Formula; Symmetry; Case; Functional; Remark; Result; measured
r-boron nitride; R3m; 2D sheet, 2 layers; HSE06; -; calculated band gap 5.71 eV; BN (R3m): optical gap 6.15 eV (film, 1 layer, 4 K, deep-UV reflectance contrast)
Ge2BiSbTe5; Cm; (010) surface, 9.2 Å film; GGA-PBEsol; doubtful: it includes the strain energy of another functional's geometry; surface energy 0.30 J/m2; -
O3-NaRhO2(11-20) slab; R-3m; 9.4 Å film; GGA-PBEsol; -; "mean distance to the nearest neighbour 2.094 Å; distance between the film's outermost nuclei 8.122 Å; shortest distance between two atoms 1.967 Å"; -
BaZrO3; I4/mcm; N substituting for O (6-fold site), 8.33% N; GGA-PBEsol; -; "net spin moment of the cell 1 μB; largest spin moment on one atom 0.580 μB"; -
zinc blende aluminum phosphide(110) slab; F-43m; 7.8 Å film; LDA; -; calculated smallest direct gap 1.730 eV; bulk AlP (zincblende, F-43m): smallest direct gap 3.62 eV (300 K, excitonic gap, photoluminescence)
ordered GaP0.25As0.75; Pmm2; neutral As monovacancy (VAs) (site 2 of 2), 32-atom cell; PBE+D3(BJ); doubtful; "net spin moment of the cell 0.000 μB; largest spin moment on one atom 0.000 μB"; -
CrPSe4; C2/m; 2D sheet, 2 layers; HSE06; -; ionization energy 5.93 eV; -
PtSeTe; Cm; -; GGA-PBEsol; -; density of states within about 0.2 eV of the Fermi level 0.376 states/eV per atom; -
rutile germanium dioxide(110) slab; -; 6.3 Å film; HSE06@PBE; -; calculated smallest direct gap 3.582 eV; bulk GeO2 (rutile, P42/mnm): band gap 4.68 eV
cubic K2SiF6; Fm-3m; (110) surface, 11.4 Å film; LDA; -; calculated band gap 6.64 eV; bulk K2SiF6 (Fm-3m): optical gap 9.6 eV (powder, 7.3 K, exciton peak in synchrotron VUV luminescence excitation spectrum)
Mg5Zn; P-62m; -; GGA-PBEsol; -; volume 20.6 Å³/atom; -
ordered Ge0.5Si0.5O2(110) slab; I41md; 4.3 Å film; HSE06@PBE; -; electron affinity 5.05 eV; -
ordered Hf0.5Zr0.5PtSe4; C2/m; -; PBE+D3(BJ); doubtful: the cell and its end members may not have kept one structure; energy of mixing from HfPtSe4 and ZrPtSe4 in the P2/m structure 0.386 meV/atom; -
HfTi5N6; C2/m; -; r²SCAN; -; density of states within about 0.4 eV of the Fermi level 0.395 states/eV per atom; -
ordered Hf0.75Zr0.25O2; Pmm2; neutral Hf monovacancy (VHf) (site 1 of 2), 24-atom cell, from the pure elements; r²SCAN; -; defect formation energy 17.03 eV; -
yttrium orthoaluminate (YAlO3); R-3c; (11-20) facet, 10.6 Å film; GGA-PBEsol; -; electron affinity 2.54 eV; -
NaCl-type yttrium arsenide(001) slab; -; 23.0 Å film; GGA-PBEsol; doubtful; work function 4.16 eV; -
Al3BiAsSb(11-20) slab; P3m1; 4.3 Å film; GGA-PBEsol; -; electron affinity 3.71 eV; -
RhPb2(101) slab; I4/mcm; 6.6 Å film; GGA-PBE; -; work function 3.95 eV; -
ordered InP0.5Sb0.5(11-20) slab; R-3m; 4.0 Å film; SevenNet-l3i5 (machine-learned potential); -; surface energy 0.33 J/m2; -
ordered Sn0.5Ge0.5; P63mc; -; r²SCAN; -; volume 28.7 Å³/atom; -
NbMo(010) slab; Cmmm; 9.1 Å film; GGA-PBEsol; -; "mean distance to the nearest neighbour 2.706 Å; distance between the film's outermost nuclei 6.831 Å; shortest distance between two atoms 2.660 Å"; -
WTeSe; Pm; -; r²SCAN+rVV10; -; calculated band gap 0.89 eV; -
Al4P3As; Cm; neutral As-on-Al antisite (site 1 of 4), 48-atom cell, from the pure elements; AM05; doubtful: it includes the strain energy of another functional's geometry; defect formation energy 2.38 eV; -
ordered Hf0.5Zr0.5SiSe0.5S0.5; P4mm; -; GGA-PBE; -; calculated band gap 0.00 eV; -
In4Ga2AsP5; Cm; -; GGA-PBEsol; doubtful: it relaxed to a cell whose proportions differ from the given one's by over 8%; energy of formation -0.25 eV/atom; -
Ru2CoAl3(100) slab; Cmmm; 4.1 Å film; GGA-PBEsol; -; calculated band gap 0.00 eV; -
ordered Sn0.25Si0.75C; P3m1; B atom occupying a C lattice site (BC) (site 1 of 4), under -1.5% of biaxial strain in the (0001) plane (on the ordered crystal's own axes), 1 in 16; GGA-PBEsol; -; "lattice constant a 3.147 Å; lattice constant c 10.68 Å; mean distance from the doped site to its 4 nearest neighbours 1.943 Å; change in volume per atom 0.881 %"; -
PbSiGe2; P3m1; neutral Ge vacancy (next to 4 Ge), 32-atom cell; GGA-PBEsol; doubtful; density of states within about 0.4 eV of the Fermi level 0.260 states/eV per atom; -
Li3GaAl2O6; C2/m; -; SevenNet-0 (machine-learned potential); -; volume 8.6 Å³/atom; -
wurtzite gallium phosphide(10-10) slab; P63mc; 6.7 Å film; revPBE; doubtful: it includes the strain energy of another functional's geometry; surface energy 0.57 J/m2; GaP (zinc-blende, F-43m): surface energy 1.9 J/m² ((110) face)
LiSbSe2; Cm; (010) surface, 5.6 Å film; LDA; -; surface energy 0.26 J/m2; -